Calculated properties

Task: estimate the GGA-PBEsol result for rock-salt EuO.
Answer: energy of formation -2.94 eV per atom
Experiment gives it a formation enthalpy of -592 kJ/mol (298 K).

Task: estimate the r2SCANh result for Ti2GeC MAX phase (space group P63/mmc).
Answer: volume 13.2 Å³ per atom

Task: estimate the rev-vdW-DF2 result for tetragonal TmNi2B2C (space group I4/mmm, No. 139).
Answer: longitudinal speed of sound 5.95 km/s, transverse speed of sound 3.01 km/s and Debye temperature 452 K
In the lab, TmNi2B2C (phase not stated) shows a Debye temperature of 320 K (1.5 to 400 K, calorimetric, specific heat).

Task: estimate the RPBE result for monoclinic ZnBa$_2$Si$_2$O$_7$ (space group C2/c).
Answer: static permittivity 11.5
In the lab, it shows a static permittivity of 8.09 (polycrystal, microwave measurement at 12.5 GHz).

Task: estimate the optB88-vdW result for hexagonal SnMn$_3$ (space group P6$_3$/mmc).
Answer: isotropic shear modulus 49.7 GPa, isotropic Young's modulus 130 GPa, isotropic Poisson's ratio 0.310, elastic constant C11 206 GPa, elastic constant C12 83.2 GPa and elastic constant C13 57.5 GPa
Experiment gives SnMn3 (P63/mmc) a C13 of 18.1 GPa (hexagonal kagome, antiferromagnetic, single crystal, 300 K, resonant ultrasound spectroscopy).

Task: estimate the BEEF-vdW result for In4Te3 (space group Pnnm).
Answer: lattice constant a 13.247 Å, lattice constant b 16.505 Å and lattice constant c 4.538 Å
Experimentally, it has a = 12.749 Å (single crystal, single-crystal X-ray diffraction, on the paper's own axes).

Q: What does r2SCAN+rVV10 give for C15 Zn$_2$Hf (space group Fd$\bar{3}$m)?
A: The volume is 15.9 Å³ per atom.
When Zn2Hf (Fd-3m) is measured, the volume is 16.34 Å³/atom (diffraction).

Q: What does PBE+D3 give for monoclinic VLaI$_5$O$_{16}$ (space group P2$_1$/c)?
A: The net moment is 0.04 μB per atom.